We ran HSE06 on a Mg(Cd)^0 center in MgCdTe2 (#31) (cell size N_atoms = 32) and found that its calculated widest band gap in the vicinity of the Fermi level is 2.395 eV and its calculated E_LUMO − E_HOMO is 2.395 eV.
When Ba2LaRuO6 (#148) is calculated with HSE06 (remark: not the ground state), the calculated widest band gap in the vicinity of the Fermi level is 2.261 eV, the calculated E_LUMO − E_HOMO is 2.261 eV and the maximum spin magnetic moment on a single atom is 1.906 μB. Experimentally, Ba2LaRuO6 (P-1) has an ordered moment of 1.96 μB (powder, for Ru, neutron diffraction).
We ran HSE06 on Sn substituting for Ga (site 4 of 7) in Ga7P3As4 (Imm2) (1 in 14) and found that its calculated widest band gap in the vicinity of the Fermi level is 1.284 eV and its calculated E_LUMO − E_HOMO is 0.000 eV.
When a neutral Te interstitial in Sn2Ge6Se7Te (Pm) (32-atom cell) is calculated with HSE06, the calculated widest band gap in the vicinity of the Fermi level is 0.859 eV and the calculated E_LUMO − E_HOMO is 0.859 eV.
We ran r²SCAN on P substituting for Se in Ag2TeS2Se (Cmc21) (1 in 4) and found that its calculated widest band gap in the vicinity of the Fermi level is 0.920 eV and its calculated E_LUMO − E_HOMO is 0.000 eV.
When a neutral Te-on-Hg antisite (site 3 of 3) in MgHg3Zn2Te6 (P3m1) (36-atom cell) is calculated with HSE06, the calculated widest band gap in the vicinity of the Fermi level is 0.897 eV and the calculated E_LUMO − E_HOMO is 0.897 eV.
We ran r2SCAN0 on In2Al4As3Sb3 (#156) and found that its calculated widest band gap in the vicinity of the Fermi level is 1.286 eV and its calculated E_LUMO − E_HOMO is 1.286 eV.
We ran HSE06 on AgHg2InS4 (Cm) and found that its calculated widest band gap in the vicinity of the Fermi level is 0.701 eV and its calculated E_LUMO − E_HOMO is 0.701 eV.
We ran AK13 on Mg2Cd2S3Se (#160) and found that its calculated widest band gap in the vicinity of the Fermi level is 3.005 eV and its calculated E_LUMO − E_HOMO is 3.005 eV.
We ran DD-RSH-CAM on vanadium incorporated on the Si sublattice in sinoite (Si2N2O) (on 1 of 16 sublattice sites) (remark: doubtful) and found that its calculated widest band gap in the vicinity of the Fermi level is 5.941 eV.
When a Mn(Li) center (site 2 of 2) in Cs2Li3GaO4 (#72) (on 1 of 12 sublattice sites) is calculated with RS-DDH (remark: doubtful: the moment doesn't fit the electron count, so bands are partly filled on this k-mesh), the calculated widest band gap in the vicinity of the Fermi level is 3.313 eV, the calculated E_LUMO − E_HOMO is 0.000 eV, the total spin magnetic moment of the cell is 4.5 μB and the maximum spin magnetic moment on a single atom is 4.038 μB.
When As substituting for P in PNO (P32) (1 in 18) is calculated with M06-HF, the calculated widest band gap in the vicinity of the Fermi level is 12.88 eV and the calculated E_LUMO − E_HOMO is 12.88 eV.
We ran PBEsol on a V(Si)^0 center in ZnSiO3 (#62) (cell size N_atoms = 40) (remark: doubtful: the cells may differ in a second way, such as a distortion that only some of them made, so their differences needn't come from the stated change) and found that its calculated widest band gap in the vicinity of the Fermi level is 4.090 eV and its calculated E_LUMO − E_HOMO is 0.000 eV.
We ran SCAN0 on an As(Sb) center in Ca3NSb (#194) (on 1 of 6 sublattice sites) and found that its calculated widest band gap in the vicinity of the Fermi level is 2.081 eV and its calculated E_LUMO − E_HOMO is 2.081 eV.
When a P(N) center (site 2 of 3) in Ga2AlN3 (#9) (on 1 of 24 sublattice sites) is calculated with HSE06, the calculated widest band gap in the vicinity of the Fermi level is 3.381 eV and the calculated E_LUMO − E_HOMO is 3.381 eV. As measured, Ga2AlN3 (alloy, P63mc) has a band gap of 4.09 eV (film, photoluminescence peak).
We ran HISS on Sr2Cd11C13N26 (#2) (far configuration) and found that its calculated widest band gap in the vicinity of the Fermi level is 4.300 eV and its calculated E_LUMO − E_HOMO is 4.300 eV.